Simulation summary

According to r²SCAN, a sheet of SnTaS<sub>4</sub> (isotropic in-plane strain of +3%) has a density of states within about 0.2 eV of the Fermi level of 0.386 states/eV per atom.
According to GGA-PBEsol, Ni<sub>2</sub>VSi (space group Fm-3m) has a density of states within about 0.2 eV of the Fermi level of 0.849 states/eV per atom and a mean Fermi velocity of 2.815 10⁵ m/s.
At the r²SCAN level, Bi<sub>2</sub>Ga<sub>2</sub>Cd (space group Cmmm) shows a density of states within about 0.2 eV of the Fermi level of 0.473 states/eV per atom.
At the r²SCAN level, Sn<sub>2</sub>CdAu (space group P-3m1) (biaxially strained by +3% in the (10-10) plane, cell otherwise fixed) shows a density of states within about 0.2 eV of the Fermi level of 0.358 states/eV per atom.
At the WC level, Pt3Au (space group Pm-3m) (on the lattice of Fe3Au) (remark: doubtful) shows a density of states within about 0.2 eV of the Fermi level of 0.859 states/eV per atom.
According to PBE+D3(BJ), Ga<sub>2</sub>S<sub>2</sub>Se (space group P-3m1) (pressurized to 0.5 GPa) has a density of states within about 0.2 eV of the Fermi level of 0.423 states/eV per atom.
According to LAK, Sn<sub>2</sub>PdAu (space group P-3m1) (in the unit cell of AuInSn<sub>2</sub>) has a density of states within about 0.2 eV of the Fermi level of 0.424 states/eV per atom and a mean Fermi velocity of 8.662 10⁵ m/s.
At the GGA-PBE level, CuO (space group P4<sub>2</sub>/mmc) shows a density of states within about 0.2 eV of the Fermi level of 0.564 states/eV per atom, a mean Fermi velocity of 2.918 10⁵ m/s, a shear modulus (Hill average) of 16.35 GPa, a Young's modulus (Hill average) of 47.23 GPa, an elastic constant C11 of 193.8 GPa and an elastic constant C12 of 74.60 GPa. When CuO (C2/c) is measured, the shear modulus is 47 GPa (polycrystal, measured elastic data extrapolated to full density) and the Young's modulus is 125 GPa (polycrystal, measured elastic data extrapolated to full density).
At the DFT-LDA level, PtRhAl4 (space group P4/mmm) (+4.5% uniaxial strain along [100], other dimensions held) shows a density of states within about 0.2 eV of the Fermi level of 0.432 states/eV per atom.
According to r²SCAN, HfSi (space group Cmmm) has a density of states within about 0.2 eV of the Fermi level of 0.423 states/eV per atom and a mean Fermi velocity of 5.420 10⁵ m/s.
According to GGA-PBEsol, Ga<sub>2</sub>InSbAs<sub>2</sub> (space group P3m1) (remark: doubtful) has a density of states within about 0.2 eV of the Fermi level of 0.026 states/eV per atom.
At the r²SCAN level, Ti<sub>5</sub>Zr (space group P-6m2) (pressurized to 10 GPa) shows a density of states within about 0.2 eV of the Fermi level of 0.806 states/eV per atom.